{"formula": "As3 Na1 Ni5", "sg": "Cmcm", "xc": "r2SCAN", "V/N [Å3/atom]": 14.4}
{"formula": "Gd3 Te4", "sg": "C2/m", "xc": "r2SCAN", "density ρ [g/cm³]": 6.81, "energy above the convex hull of competing phases [meV/atom]": -16, "cohesive energy [eV atom⁻¹]": 4.68, "DOS at the Fermi level [per eV per atom]": 0.35}
{"formula": "rock-salt lead selenide", "xc": "r2SCAN+rVV10", "V/N [Å3/atom]": 28.9, "measured": "volume = 28.45 Å³/atom (120 K, diffraction)"}
{"formula": "B3 Li1 S6 Sr1", "sg": "Cc", "xc": "HSE06", "theoretical lowest direct bandgap [eV]": 3.95, "theoretical Eg (with SOC) [eV]": 3.87}
{"formula": "Zr5Pb3", "sg": "P63/mcm", "case": "(0001) surface", "xc": "r2SCAN", "remark": "on (0001), next to Zr", "r2SCAN energy of H2 fragments coadsorbed on neighboring sites [eV]": -0.55}
{"formula": "Hf4BN2", "sg": "Cmcm", "xc": "RPBE", "RPBE adsorption energy of O [eV]": -3.10}
{"formula": "Ga1 Rh3 Zn2", "sg": "Cmmm", "xc": "r2SCAN", "bulk modulus [GPa]": 203}
{"formula": "Be8 Ge4 Mo1 P16 Si3", "sg": "I-4", "xc": "r2SCAN", "remark": "the magnetic order is undecided", "total magnetic moment per atom [Bohr magnetons per atom]": 0.06}
{"formula": "scheelite cerium(IV) germanate", "xc": "HSE06", "theoretical lowest direct bandgap [eV]": 3.43, "density ρ [g/cm³]": 6.45, "energy above the convex hull of competing phases [meV/atom]": 19}
{"formula": "Sb10Se3", "sg": "R-3m", "xc": "r2SCAN+D4", "formation enthalpy [eV atom⁻¹]": -0.09}
{"formula": "Ge1 N2 Sc3(10-12) surface", "sg": "P63/mmc", "xc": "r2SCAN", "surface energy σ [J/m2]": 1.75}
{"formula": "Mg2Pt5Si3", "sg": "Cmc21", "xc": "r2SCAN+rVV10", "equilibrium crystal shape (ECS) elongation": 1.07, "Wulff shape flatness": 1.01, "surface area fraction of the dominant form on the equilibrium crystal shape [%]": 26, "weighted surface energy of the Wulff shape [J/m2]": 1.497, "E_form (5 nm NP) [eV atom⁻¹]": -0.572, "equilibrium crystal shape (ECS) sphericity Ψ": 0.96}
{"formula": "Pb15Ti16ReO48", "sg": "Cm", "xc": "r2SCAN", "density ρ [g/cm³]": 7.61, "energy above the convex hull of competing phases [meV/atom]": 56, "cohesive energy [eV atom⁻¹]": 5.75, "DOS at the Fermi level [per eV per atom]": 0.09}
{"formula": "Mn1 Nb8", "sg": "I4/mmm", "xc": "r2SCAN", "formation enthalpy [eV atom⁻¹]": 0.02}
{"formula": "SiC6P2H18Cl4", "sg": "P21/c", "xc": "r2SCAN+rVV10", "V/N [Å3/atom]": 10.8, "measured": "volume = 11.17 Å³/atom (120 K, diffraction)"}
{"formula": "strontium metatantalate", "sg": "Pm-3", "xc": "HSE06", "theoretical lowest direct bandgap [eV]": 3.58, "theoretical Eg (with SOC) [eV]": 3.46, "measured": "SrTa2O6 (orthorhombic, Pnma): band gap = 4.4 eV"}
{"formula": "Bi12FeTa3O28", "sg": "P1", "xc": "r2SCAN", "density ρ [g/cm³]": 9.16, "energy above the convex hull of competing phases [meV/atom]": 28, "cohesive energy [eV atom⁻¹]": 4.81}
{"formula": "Ag2PdF4", "sg": "I4/mmm", "xc": "r2SCAN", "total magnetic moment per atom [Bohr magnetons per atom]": 0.00}
{"formula": "In1 Sb1 Se1", "sg": "Pnma", "xc": "r2SCAN", "ε∞ (r2SCAN)": 11.99}
{"formula": "C3 Ti5 Zr1", "sg": "C2/m", "xc": "PBEsol", "bulk modulus [GPa]": 187}
{"formula": "Al1 Cd1 S1 Sb1", "sg": "R3m", "xc": "HSE06", "theoretical VBM–CBM gap [eV]": 1.05}
{"formula": "Cu3 Mg2 Pd1(10-17) surface", "sg": "R-3m", "xc": "r2SCAN", "work function φ [eV]": 3.75}
{"formula": "Ga1 Zn1 Zr4", "sg": "I422", "xc": "r2SCAN", "bulk modulus [GPa]": 107}
{"formula": "Ca4 Co4 O32 P8 Pb1 Sr3", "sg": "P1", "xc": "r2SCAN+U", "V/N [Å3/atom]": 12.7}
{"formula": "A15 Nb3Si(100) surface", "xc": "PBEsol", "surface energy σ [J/m2]": 2.42}
{"formula": "Cd3 Cl2 O2", "sg": "P21/c", "xc": "r2SCAN+rVV10", "V/N [Å3/atom]": 18.2}
{"formula": "O1 Zr2", "sg": "P42/mnm", "case": "nonmagnetic calculation", "xc": "r2SCAN", "formation enthalpy [eV atom⁻¹]": -1.93}
{"formula": "V2AlN", "sg": "P63/mmc", "xc": "r2SCAN", "largest site-resolved magnetic moment [Bohr magnetons]": 0.72, "Js [T]": 0.00, "spin polarization ratio at the Fermi energy (absolute value) [%]": 0.00, "energetic preference for ferromagnetism over the lowest-lying alternative ordering [meV per magnetic atom]": -14.1}
{"formula": "N5 Ti8", "sg": "P-4m2", "xc": "RPBE", "remark": "−3.06 eV on another face", "RPBE adsorption energy of O [eV]": -2.84}
{"formula": "NaScSi2O6", "sg": "C2/c", "case": "(110) surface", "xc": "HSE06, as a correction to r2SCAN", "depth of the HSE06 conduction band minimum below the vacuum level [eV]": 1.10, "ionization energy of the lowest-energy surface (HSE06) [eV]": 8.17}
{"formula": "Ag1 Cu1 Si1 Te4 Zn1", "sg": "I-4", "case": "elements: metals", "xc": "r2SCAN", "lowest antisite pair formation energy [eV]": 0.16}
{"formula": "MgAgAs-type ScAuSn", "case": "H_i center", "xc": "a hydrogen-like model (on r2SCAN's band mass)", "remark": "a hydrogen-like estimate", "energy separation between the deepest defect level and the nearest band edge [eV]": 0.03, "acceptor ionization energy [eV]": 0.03}